Crystal  Symmetry  System  expt.  Theory  Remark  Result
AlNbO4  P2_1, monoclinic  -  -  SevenNet-l3i5 (machine-learned potential)  -  shear modulus (Hill average) 86.73 GPa; Young's modulus (Hill average) 227.6 GPa; Poisson's ratio (Hill average) 0.312; longitudinal speed of sound in a polycrystal 7.981 km/s; transverse speed of sound in a polycrystal 4.171 km/s; elastic Debye temperature 640.4 K
InB7N8  Cm  -  -  PET-MAD-S 1.6+D3(BJ) (machine-learned potential)  -  shear modulus (Hill average) 54.61 GPa; Young's modulus (Hill average) 131.1 GPa; Poisson's ratio (Hill average) 0.201
H3VZr  Cmcm, orthorhombic  -  -  MACE-MPA-0 (machine-learned potential)  doubtful: it relaxed to a cell whose proportions differ from the given one's by over 8%  shear modulus (Hill average) 45.36 GPa; Young's modulus (Hill average) 122.9 GPa
CdI2Mg3N2  Cmm2, orthorhombic  -  -  PET-OMat-S (machine-learned potential)  -  shear modulus (Hill average) 18.97 GPa; Young's modulus (Hill average) 50.40 GPa
ordered Mg0.75Cd0.25O  P2/m, monoclinic  -  -  SevenNet-0 (machine-learned potential)  -  shear modulus (Hill average) 68.05 GPa; Young's modulus (Hill average) 176.8 GPa; Poisson's ratio (Hill average) 0.299; longitudinal speed of sound in a polycrystal 7.027 km/s; transverse speed of sound in a polycrystal 3.762 km/s; elastic Debye temperature 566.5 K
LaAs  F-43m  -  -  RPBE  -  shear modulus (Hill average) 5.03 GPa; Young's modulus (Hill average) 14.48 GPa; energy relative to the rocksalt structure 422.6 meV/atom
HfN3Zr2  C2/m, monoclinic  atomic ordering with C2/m symmetry  -  SevenNet-l3i5 (machine-learned potential)  -  shear modulus (Hill average) 123.9 GPa; Young's modulus (Hill average) 318.2 GPa; highest zone-centre vibration of the computed cell 489.9 cm⁻¹; energy relative to the Immm order -3.031 meV/atom; Poisson's ratio (Hill average) 0.285; longitudinal speed of sound in a polycrystal 6.676 km/s
Al3Cu3Ni2  P-6m2, hexagonal  -  -  MACE-MPA-0 (machine-learned potential)  -  shear modulus (Hill average) 53.62 GPa; Young's modulus (Hill average) 141.3 GPa; elastic constant C11 211.1 GPa; elastic constant C12 117.0 GPa; elastic constant C13 60.01 GPa; elastic constant C33 269.4 GPa
Fe7Ni  P-6m2, hexagonal  -  -  MACE-MPA-0 (machine-learned potential)  -  shear modulus (Hill average) 48.69 GPa; Young's modulus (Hill average) 113.5 GPa; elastic constant C11 163.4 GPa; elastic constant C12 60.69 GPa; elastic constant C13 -18.17 GPa; elastic constant C33 147.6 GPa
cuprite-type Ag2O  Pn-3m  -  -  DFT (PBE)  -  shear modulus (Hill average) 2.41 GPa; Young's modulus (Hill average) 7.17 GPa; elastic constant C11 76.73 GPa; elastic constant C12 72.55 GPa; elastic constant C44 2.66 GPa; Poisson's ratio (Hill average) 0.484
Co2GeHfSi4  Pm, monoclinic  -  -  SevenNet-0 (machine-learned potential)  -  shear modulus (Hill average) 35.44 GPa; Young's modulus (Hill average) 96.98 GPa; Poisson's ratio (Hill average) 0.368; longitudinal speed of sound in a polycrystal 5.040 km/s; transverse speed of sound in a polycrystal 2.302 km/s; elastic Debye temperature 313.6 K
AsB2O8P  I-4, tetragonal  -  -  MACE-MPA-0 (machine-learned potential)  -  shear modulus (Hill average) 47.26 GPa; Young's modulus (Hill average) 107.5 GPa; elastic constant C11 89.44 GPa; elastic constant C12 5.66 GPa; elastic constant C13 39.05 GPa; elastic constant C33 121.0 GPa
ordered Sn0.7Si0.3  Imm2, orthorhombic  -  -  PET-OMAD-S (machine-learned potential)  -  shear modulus (Hill average) 16.40 GPa; Young's modulus (Hill average) 45.08 GPa; Poisson's ratio (Hill average) 0.374; longitudinal speed of sound in a polycrystal 3.580 km/s; transverse speed of sound in a polycrystal 1.605 km/s; elastic Debye temperature 187.2 K
zincblende InP  F-43m, cubic  -  shear modulus 34 GPa, Young's modulus 92 GPa (zincblende, single crystal, 300 K, any direction within (111) plane, derived from measured elastic constants, ultrasound velocity), C11 101.1 GPa (298 K), C12 56.1 GPa (298 K), C44 46 GPa  DFT-LDA  -  shear modulus (Hill average) 33.88 GPa; Young's modulus (Hill average) 87.98 GPa; elastic constant C11 101.7 GPa; elastic constant C12 58.17 GPa; elastic constant C44 45.57 GPa
As2In3P  Imm2, orthorhombic  -  -  DFT (PBEsol)  doubtful  shear modulus (Hill average) 27.21 GPa; Young's modulus (Hill average) 70.74 GPa; Poisson's ratio (Hill average) 0.300; Vickers hardness (empirical estimate) 4.108 GPa; longitudinal speed of sound in a polycrystal 4.227 km/s; transverse speed of sound in a polycrystal 2.259 km/s
C6NbSi5  P3m1, trigonal  -  -  SevenNet-0 (machine-learned potential)  -  shear modulus (Hill average) 100.1 GPa; Young's modulus (Hill average) 258.1 GPa; elastic constant C11 353.2 GPa; elastic constant C12 137.1 GPa; elastic constant C13 116.9 GPa; elastic constant C33 392.8 GPa
BaAl2  Fd-3m  on the lattice of CaAl2  -  SevenNet-l3i5 (machine-learned potential)  -  shear modulus (Hill average) 25.91 GPa; Young's modulus (Hill average) 71.89 GPa; elastic constant C11 166.5 GPa; elastic constant C12 76.45 GPa; elastic constant C44 17.59 GPa; Poisson's ratio (Hill average) 0.387
Ge4Ni3Pt  Pm, monoclinic  -  -  SevenNet-l3i5 (machine-learned potential)  -  shear modulus (Hill average) 37.38 GPa; Young's modulus (Hill average) 103.0 GPa
Ge2Si2V3W  Pm, monoclinic  -  -  SevenNet-0 (machine-learned potential)  doubtful: it relaxed to a cell whose proportions differ from the given one's by over 8%  shear modulus (Hill average) 41.41 GPa; Young's modulus (Hill average) 114.3 GPa; Poisson's ratio (Hill average) 0.380; longitudinal speed of sound in a polycrystal 5.295 km/s; transverse speed of sound in a polycrystal 2.330 km/s; elastic Debye temperature 320.1 K
ScPb2TaO6  Amm2  -  -  SevenNet-l3i5 (machine-learned potential)  -  shear modulus (Hill average) 41.36 GPa; Young's modulus (Hill average) 109.1 GPa
AlAs4GaIn2  Pmm2, orthorhombic  -  -  r²SCAN+D3(BJ)  -  shear modulus (Hill average) 36.64 GPa; Young's modulus (Hill average) 93.21 GPa; Poisson's ratio (Hill average) 0.272; Vickers hardness (empirical estimate) 5.532 GPa; longitudinal speed of sound in a polycrystal 4.759 km/s
F3In  Pm-3m, cubic  keeping the ScF3 lattice  -  BLYP  -  shear modulus (Hill average) 32.16 GPa; Young's modulus (Hill average) 89.39 GPa; elastic constant C11 329.5 GPa; elastic constant C12 38.19 GPa; elastic constant C44 2.70 GPa
NbP  P-6m2, hexagonal  -  -  PET-OMat-S (machine-learned potential)  -  shear modulus (Hill average) 116.2 GPa; Young's modulus (Hill average) 287.9 GPa; energy relative to the I41md structure -3.80 meV/atom; Poisson's ratio (Hill average) 0.239; longitudinal speed of sound in a polycrystal 7.308 km/s; transverse speed of sound in a polycrystal 4.280 km/s
Hg3SeTe2  P3m1, trigonal  -  -  Stillinger-Weber (force field)  -  shear modulus (Hill average) 15.52 GPa; Young's modulus (Hill average) 41.76 GPa; elastic constant C11 67.93 GPa; elastic constant C12 35.06 GPa; elastic constant C13 32.34 GPa; elastic constant C33 70.14 GPa
CoMgO2  P3m1, trigonal  -  -  MACE-MPA-0 (machine-learned potential)  not the ground state  shear modulus (Hill average) 49.30 GPa; Young's modulus (Hill average) 131.9 GPa; elastic constant C11 213.0 GPa; elastic constant C12 118.0 GPa; elastic constant C13 95.92 GPa; elastic constant C33 182.2 GPa
MnZn  Pm-3m, cubic  -  -  DFT (PBEsol)  doubtful  shear modulus (Hill average) 46.22 GPa; Young's modulus (Hill average) 124.4 GPa; Poisson's ratio (Hill average) 0.345
Al4CoNiPt2  Pm, monoclinic  -  -  MACE-MPA-0 (machine-learned potential)  -  shear modulus (Hill average) 65.71 GPa; Young's modulus (Hill average) 174.2 GPa; Poisson's ratio (Hill average) 0.326; longitudinal speed of sound in a polycrystal 5.174 km/s; transverse speed of sound in a polycrystal 2.631 km/s; elastic Debye temperature 369.0 K
Ga2In6Se5Te3  Pm, monoclinic  -  -  MACE-MPA-0+D3(BJ) (machine-learned potential)  -  shear modulus (Hill average) 13.15 GPa; Young's modulus (Hill average) 33.68 GPa; Poisson's ratio (Hill average) 0.280
ordered GaP0.5As0.5  P-4m2, tetragonal  keeping the In2PAs lattice  -  DFT (PBE)  doubtful  shear modulus (Hill average) 28.66 GPa; Young's modulus (Hill average) 55.81 GPa; elastic constant C11 57.66 GPa; elastic constant C12 -4.69 GPa; elastic constant C13 -0.04 GPa; elastic constant C33 53.22 GPa
ordered GaSe0.625S0.375  P3m1, trigonal  -  -  SevenNet-0+D3(BJ) (machine-learned potential)  -  shear modulus (Hill average) 13.72 GPa; Young's modulus (Hill average) 35.29 GPa; elastic constant C11 73.44 GPa; elastic constant C12 28.54 GPa; elastic constant C13 7.02 GPa; elastic constant C33 37.44 GPa
hcp Ru  P6_3/mmc, hexagonal  -  shear modulus 170 GPa (296 K), Young's modulus 413.7 GPa (annealed), C11 563 GPa, C12 188 GPa (hcp, 300 K), C13 167.4 GPa (hexagonal, single crystal, 293 K, ultrasonic), C33 633.7 GPa (hcp, single crystal, 173 K)  GFN1-xTB (tight binding)  -  shear modulus (Hill average) 145.3 GPa; Young's modulus (Hill average) 355.9 GPa; elastic constant C11 412.1 GPa; elastic constant C12 114.6 GPa; elastic constant C13 105.1 GPa; elastic constant C33 462.9 GPa
Be3MgO4  I-42m, tetragonal  -  -  DFT (PBE)  -  shear modulus (Hill average) 99.26 GPa; Young's modulus (Hill average) 251.2 GPa; elastic constant C11 277.3 GPa; elastic constant C12 128.6 GPa; elastic constant C13 140.7 GPa